{"formula": "orthorhombic palladium monosilicide", "xc": "DFT-r2SCAN", "remark": "doubtful: it includes the strain energy of another functional's geometry", "formation energy [eV/atom]": -0.51, "lab value": "formation enthalpy -57.8 kJ/mol"}
{"formula": "indium(II) telluride", "sg": "P-6m2, #187", "xc": "PET-MAD-S 1.6+D3(BJ) (machine-learned potential)", "formation energy [eV/atom]": -0.47, "lab value": "InTe (I4/mcm): formation enthalpy -71.2 kJ/mol, or -0.369 eV/atom (298.15 K, direct synthesis in a calorimetric bomb)"}
{"formula": "Pd3PtGe2Si2", "sg": "Pm, #6", "xc": "PET-MAD-S 1.6 (machine-learned potential)", "formation energy [eV/atom]": -0.50}
{"formula": "CdZn2S3", "sg": "I-4m2", "xc": "PET-MAD-S 1.6+D3(BJ) (machine-learned potential)", "formation energy [eV/atom]": -0.98}
{"formula": "1T-SnSSe", "xc": "r2SCAN+D3(BJ)", "remark": "doubtful: it includes the strain energy of another functional's geometry", "formation energy [eV/atom]": -0.49}
{"formula": "Si3CGe2", "sg": "P3m1", "xc": "DFT-r2SCAN", "remark": "doubtful: it includes the strain energy of another functional's geometry", "formation energy [eV/atom]": 0.34}
{"formula": "Ta6Ni16Si7", "sg": "Fm-3m", "xc": "DFT (LDA)", "remark": "doubtful: it includes the strain energy of another functional's geometry", "formation energy [eV/atom]": -0.68}
{"formula": "Na3TlTe3", "sg": "Pm-3m", "xc": "DFT (LDA)", "remark": "doubtful: it includes the strain energy of another functional's geometry", "formation energy [eV/atom]": -0.46}